B3LYP run on 2H-tungsten(IV) selenide (#194) (remark: it relaxed far from the starting structure) finished: formation enthalpy = -0.57 eV per atom [measured: formation enthalpy -185.3 kJ/mol (298 K)]
PET-OMat (a learned potential that was trained on PBE), at its own relaxed structure and not DFT's run on L12 ScAl3 (Pm-3m) finished: formation enthalpy = -0.45 eV per atom [measured: formation enthalpy -174 kJ/mol, or -0.451 eV/atom (L12 ordered cubic, 300 K)]
RPA run on rutile-type osmium(IV) oxide, single point on the r2SCAN geometry finished: formation enthalpy = -0.94 eV per atom [measured: formation enthalpy -295.8 kJ/mol, or -1.022 eV/atom (298.15 K, solid-electrolyte emf with DSC heat capacity)]
DFT (LDA) run on rhombohedral dibismuth triselenide finished: formation enthalpy = -0.36 eV per atom [measured: formation enthalpy -33.5 kcal/mol (298 K, high-temperature calorimetry)]
PET-OMat (a learned potential that was trained on PBE), at its own relaxed structure and not DFT's run on Li3Al2 (#166) finished: formation enthalpy = -0.19 eV per atom
DFT (LDA) run on potassium vanadium trioxide (#57) finished: formation enthalpy = -2.58 eV per atom [measured: formation enthalpy -1170 kJ/mol (orthorhombic)]
r²SCAN+D3 run on L21 Ni2TiSn finished: formation enthalpy = -0.46 eV per atom [measured: formation enthalpy -187 kJ/mol, or -0.485 eV/atom (298 K, direct reaction calorimetry)]
vdW-DF-cx run on calcium metastannate (#62) finished: formation enthalpy = -2.40 eV per atom
BEEF-vdW run on GdPd3 (Pm-3m) finished: formation enthalpy = -0.86 eV per atom [measured: formation enthalpy -319 kJ/mol, or -0.826 eV/atom (powder, direct synthesis calorimetry)]
OFR2 run on A15 trichromium silicide finished: formation enthalpy = -0.29 eV per atom [measured: formation enthalpy -0.357 eV/atom (298 K)]
DFT-HSE06 run on Na3WO4Cl (#129) finished: formation enthalpy = -2.12 eV per atom
MS2 run on rock-salt TaC (Fm-3m) finished: formation enthalpy = -0.57 eV per atom [measured: formation enthalpy -34 kcal/mol (cubic face-centered)]
OFR2 run on β-silver monoiodide (#186) finished: formation enthalpy = -0.23 eV per atom [measured: formation enthalpy -14.9 kcal/mol (hexagonal)]
DFT-HSE06 run on Sn4As3 (R-3m) finished: formation enthalpy = -0.03 eV per atom
HSE06+D3 run on uranium tetraboride (#127) finished: formation enthalpy = -0.62 eV per atom [measured: formation enthalpy -245.6 kJ/mol, or -0.50909 eV/atom (298 K)]
r²SCAN-L run on chalcopyrite silver thioaluminate (#122) finished: formation enthalpy = -0.89 eV per atom
r²SCAN+D4 run on AgBiP2Se6 (#148) finished: formation enthalpy = -0.24 eV per atom
PBE0 run on Li2TiGeO5 (#129) finished: formation enthalpy = -2.44 eV per atom
DFT-PBE run on ScAu (#221) finished: formation enthalpy = -0.82 eV per atom [measured: formation enthalpy -152 kJ/mol]
vdW-DF3-opt2 run on Rh2VSn (#139) finished: formation enthalpy = -0.40 eV per atom
SCAN run on CaFe2O4-type strontium indium oxide finished: formation enthalpy = -2.24 eV per atom
revPBE run on half-Heusler ErPdSb finished: formation enthalpy = -1.09 eV per atom
vdW-DF-cx run on Cu2MnAl Heusler alloy (#225) finished: formation enthalpy = -0.11 eV per atom
DFT-r2SCAN run on sodium tetrahydridoborate (#137) finished: formation enthalpy = -0.39 eV per atom [measured: NaBH4 (Fm-3m): formation enthalpy -188.6 kJ/mol (298 K)]
DFT-r2SCAN run on uranium diarsenide (#129) finished: formation enthalpy = -0.90 eV per atom [measured: formation enthalpy -252 kJ/mol (298 K)]
revTPSS run on vanadyl molybdate (#85) finished: formation enthalpy = -2.05 eV per atom
rVV10 run on Ga4SnSe7 (#7) finished: formation enthalpy = -0.54 eV per atom
r²SCAN+rVV10 run on t-zirconium(IV) oxide finished: formation enthalpy = -3.78 eV per atom [measured: ZrO2 (P21/c): formation enthalpy -1101 kJ/mol, or -3.802 eV per atom (at 298.15 K)]
DFT (LDA) run on Bi2WO6 (Pca21) finished: formation enthalpy = -2.01 eV per atom [measured: formation enthalpy -1441 kJ/mol, or -1.659 eV/atom (oxide-melt solution calorimetry)]
r²SCAN0 run on B2 ScAg (Pm-3m) finished: formation enthalpy = -0.24 eV per atom [measured: formation enthalpy -52.5 kJ/mol]
DFT-r2SCAN run on lutetium manganite (#185) finished: formation enthalpy = -3.03 eV per atom
BEEF-vdW, with its ensemble's spread run on Heusler Pd2TiSn (Fm-3m) finished: formation enthalpy = -0.56 eV per atom